DFT results

half-Heusler TiNiSi (uniaxially strained by +1.6% along [111], zero transverse strain) was studied in PBE, where its mean distance to the closest neighbouring atom equals 2.420 Å, its minimum first-shell coordination distance d_min of Si equals 2.419 Å and its maximum first-shell bond length around silicon equals 2.449 Å.

Within LDA, iron orthosilicate (Fmm2) is found to have a lattice parameter a of 7.314 Å, a length of lattice vector b of 7.426 Å, a lattice parameter c of 5.553 Å, a mass density of 4.487 g/cm^3, a mean distance to the closest neighbouring atom of 1.730 Å and a minimum first-shell coordination distance d_min of Si of 1.636 Å. In the lab, Fe2SiO4 (olivine, Pnma) shows a density of 4.4 g/cm³.

PbSiC₂ (P3m1) ((101̄0) in-plane biaxial strain of -1%) was studied in PBE (remark: doubtful), where its direction-averaged optical dielectric constant equals 10.66.

ZrPtS₄ (P2/m) (-3% uniaxial deformation along [010]) was studied in PBE+D3(BJ), where its strain-induced change in total energy equals 8.656 meV per atom and its uniaxial stress (+ tensile, − compressive) equals -4.653 GPa.

HfSSe (C2/m) (shear strain of +3.6% between the [010] and [100] directions) was studied in optB86b-vdW (remark: doubtful: the gap is so narrow that the bands may be inverted), where its direction-averaged hole mass mh (harmonic mean) equals 0.271 m_e.

Within r2SCAN, Na2CoMnO4 (P2/c) is found to have a magnetic moment of 0.38 μ_B/atom.

LiBeSb (P6₃/mmc) was studied in PET-MAD-S 1.6 (machine-learned potential), where its Hill shear modulus equals 25.66 GPa, its VRH Young's modulus equals 63.70 GPa, its second-order elastic constant C11 equals 143.4 GPa, its second-order elastic constant C12 equals 43.10 GPa, its second-order elastic constant C13 equals 5.96 GPa and its second-order elastic constant C33 equals 45.03 GPa.

Within GFN1-xTB (tight binding), In2Ga2AlN5 (Imm2) is found to have a lowest zone-center optical phonon frequency (negative if imaginary) of 65.23 cm-1.

Within rVV10, Sn₅Cu₃O₈ (P4mm) is found to have a DOS within ~0.4 eV of EF of 0.350 states/eV per atom.

LuIn₃ (Pm3̄m) was studied in PBEsol, where its Hill-averaged Poisson ratio equals 0.303, its vL (polycrystal) equals 3.305 km s⁻¹, its shear sound speed (polycrystalline) equals 1.756 km s⁻¹ and its elastic Debye temperature θD equals 204.9 K. As measured, it has a Debye temperature of 151 K (single crystal, Grüneisen-Bloch fit to resistivity).

wurtzite zinc telluride (P6₃mc) was studied in PBE (remark: without LO-TO splitting), where its highest optical phonon frequency at Γ equals 171 cm-1. Measurements on ZnTe (zinc blende, F-43m) find a highest zone-centre phonon of 177 cm⁻¹ (single crystal, 300 K, off-resonance Raman).

Within PBE, ordered Ge₀.₅Si₂Sn₀.₅C₂ (Imm2) ((001) in-plane biaxial strain of +2%) is found to have a maximum first-shell bond length around silicon of 1.967 Å and a strain component in the direction normal to (001) of -1.338 %.

Within PBE+U, Sr₃Ni₂O₅ (Immm) ((100) in-plane biaxial strain of -1.2%) is found to have a magnetic moment of 0.21 μ_B/atom.

Ni₃As (P6₃/mmc) was studied in r2SCAN, where its formation energy per atom equals -0.09 eV per atom.

MgZnGa4O8 (F-43m) (-1.2% biaxial strain in the (110) plane) was studied in SevenNet-l3i5 (machine-learned potential), where its mean atomic volume equals 10.6 Å³ per atom.

LiTiV₂O₆ (Cm) was studied in PBE (remark: doubtful: it includes the strain energy of another functional's geometry), where its formation energy per atom equals -2.47 eV per atom.

Within PET-MAD-S 1.6 (machine-learned potential), CaSi2 (Fm-3m) is found to have a formation energy per atom of 0.56 eV per atom. As measured, CaSi2 (R-3m) has a formation enthalpy of -151.04 kJ/mol.

Within revTPSS, FeCo (R3̄m) is found to have a DOS within ~0.2 eV of EF of 0.972 states/eV per atom, an average Fermi velocity of 3.015 10⁵ m/s, a DOS spin polarization near EF of -68.05 % and a largest on-site spin moment of 2.589 Bohr magnetons. Experimentally, FeCo (Pm-3m) has an ordered moment of 2.9 μB (for Fe).

Within revPBE, MgLu₂C₂ (P3̄m1) is found to have a DOS within ~0.2 eV of EF of 0.048 states/eV per atom.

ordered Sn₀.₃₇₅Si₀.₆₂₅ (Pm) was studied in PET-OMAD-S (machine-learned potential), where its elastic Debye temperature θD equals 313.4 K.

hafnium silicate (F4̄3m) was studied in HSE06+D3(BJ), where its computed Eg (direct) equals 6.322 eV.

Within PBEsol, Cd3F2Br2Cl2 (Fmmm) (+1% uniaxial strain along [010]) (remark: without LO-TO splitting) is found to have a highest optical phonon frequency at Γ of 482 cm-1.

ordered Hf₀.₇₅Ti₀.₂₅O₂ (I4̄2m) was studied in PBEsol, where its mean atomic volume equals 10.7 Å³ per atom.

Pb3S2Se (Immm) (+1.5% uniaxial strain along [100], other dimensions held) was studied in optB88-vdW, where its computed Eg (direct) equals 0.647 eV.

NaTl-type lithium aluminide was studied in PBEsol, where its mean atomic volume equals 15.8 Å³ per atom.

Within PBE+D2, zirconium tetrachloride (P2/c) (P = 6 GPa) (remark: doubtful) is found to have a direction-averaged hole mass mh (harmonic mean) of 1.199 m_e.

Sc₅Sn₃ (P6₃/mcm) (in the unit cell of Ti₅Sn₃) was studied in PBEsol, where its DOS within ~0.4 eV of EF equals 0.753 states/eV per atom.

ordered AlAs₀.₂₅P₀.₇₅ (P4̄3m) was studied in PBE (remark: without LO-TO splitting), where its highest optical phonon frequency at Γ equals 414 cm-1.

ordered Si₀.₅Ge₀.₅ (P6₃/mmc) was studied in PBEsol, where its mean atomic volume equals 17.6 Å³ per atom.

Within GW (G0W0 from PBE), ordered Sn₀.₅Ge₀.₅S₀.₂₅Se₀.₇₅ (Pm) (P = 1.5 GPa) is found to have a computed energy band gap of 0.58 eV.

ordered NbS₀.₇₅Se₀.₇₅Te₀.₅ (P3m1) was studied in LDA, where its computed energy band gap equals 0.00 eV.

Within PBEsol, Ti4GeSi7 (C2) is found to have a DOS within ~0.4 eV of EF of 0.351 states/eV per atom.